MACE-MPA-0 (machine-learned potential) gives TaNbO5 [Pm, no. 6] (remark: doubtful) a heat of formation of -2.88 eV per atom.
PBE0@PBE predicts that Sr3P2O8 [R-3m, no. 166] (in the unit cell of Ba3P2O8) has a calculated electronic band gap of 7.28 eV.
GGA-PBEsol predicts that Hg2In [I4/mmm, no. 139] has a calculated electronic band gap of 0.00 eV.
r²SCAN gives Ba2HfZrO6 [P4/mmm] a ρ of 7.255 g/cm³, a mean nearest-neighbor separation of 2.259 angstrom, a lattice parameter a of 5.918 angstrom, a lattice parameter c of 4.185 angstrom and a Ba-site bond length averaged over the 4 nearest neighbours of 2.959 angstrom.
SevenNet-0 (machine-learned potential) predicts that Sr6CN2Te [P4/mmm, no. 123] has an elastic modulus C44 of 14.89 GPa.
PET-OMat-S (machine-learned potential) gives In3AgSn [Cm] an atomic volume of 25.6 Å3/atom.
PET-OMat-S (machine-learned potential) predicts that ScTaSbP [P-6m2, no. 187] (remark: without LO-TO splitting) has a top zone-centre optical mode of 375 1/cm.
optB88-vdW predicts that Ge2S3Te [P3m1] has a density of states within about 0.2 eV of the Fermi energy of 0.400 states/eV per atom.
LDA predicts that HfTaNb2N4 [P2/m, no. 10] has a heat of formation of -1.61 eV per atom.
PBE+D3(BJ) predicts that AlB7P8 [P-6m2] has an electron band mass of 0.39 m_e.
GFN1-xTB (tight binding) gives SiGe [Cc, no. 9] (-3% (010) biaxial strain) an atomic volume of 22.3 Å3/atom.
PET-OMat-S (machine-learned potential) gives KCoO4 [I41/a] a lowest ω_opt(Γ) (< 0 if imaginary) of 12.77 1/cm.
PET-OMat-S (machine-learned potential) predicts that Na6ZnSn2 [C2/m, no. 12] (-2.4% (010) biaxial strain) has an atomic volume of 27.9 Å3/atom. When unstrained Na6ZnSn2 (C2/m) is measured, the volume is 28.26 Å³/atom (293 K, diffraction).
revPBE predicts that LiAlNi4Se8 [F-43m, no. 216] has an atomic volume of 20.0 Å3/atom.
MACE-MPA-0 (machine-learned potential) gives CaLa2FeO6 [R-3] an atomic volume of 13.6 Å3/atom.
r²SCAN gives TaRu2 [Fd-3m, no. 227] (remark: doubtful: it includes the strain energy of another functional's geometry) a heat of formation of -0.06 eV per atom.
GW (G0W0 from PBE) gives Cu2ScGaO4 [P-3m1, no. 164] a calculated electronic band gap of 1.96 eV.
GGA-PBEsol gives Li3Co2VO6 [C2/m, no. 12] (uniaxial strain ∥ [010]: -3%, transverse dimensions constant) a mean nearest-neighbor separation of 1.950 angstrom, a minimum distance from V to its nearest neighbors of 1.961 angstrom and a first-shell V bond distance (max.) of 1.973 angstrom.
GGA-PBEsol gives Th2CeO6 [Immm] (-1.6% uniaxial strain along [001]) an atomic volume of 13.8 Å3/atom.
GFN1-xTB (tight binding) gives ZB indium arsenide an empirical Vickers hardness estimate of 2.091 GPa, an aggregate compressional wave velocity V_P of 3.548 km s⁻¹, a transverse elastic wave velocity in the polycrystal of 1.573 km s⁻¹ and a Debye characteristic temperature from elastic data of 173.8 K. In experiments on it, the Vickers hardness is 3.3 GPa (sphalerite), the longitudinal speed of sound is 4.28 km/s, the transverse speed of sound is 2.35 km/s and the Debye temperature is 247 K (zinc blende).
GGA-PBE gives rhombohedral lanthanum gallate [R-3c, no. 167] (initial space group R-3c) a ρ of 6.992 g/cm³, a mean nearest-neighbor separation of 2.087 angstrom, a lattice parameter a of 5.600 angstrom, a lattice parameter c of 13.46 angstrom and a shortest Ga nearest-neighbor distance of 2.006 angstrom. In experiments on it, a = 5.579, c = 13.54 Å (high-temperature, LaAlO3 type, high-temperature phase, hexagonal axes). In experiments on LaGaO3 (perovskite, Pnma), the density is 7.208 g/cm³ (from unit-cell volume).
PET-MAD-S 1.6 (machine-learned potential) predicts that Sn6GeSi9 [R3m, no. 160] has an atomic volume of 25.5 Å3/atom.
MACE-MPA-0 (machine-learned potential) gives Cr2WVN4 [P3m1, no. 156] a bulk modulus B of 270 GPa.
GGA-PBE gives AlNbO4 (aluminum niobate) [Cmmm, no. 65] a heat of formation of -2.79 eV per atom.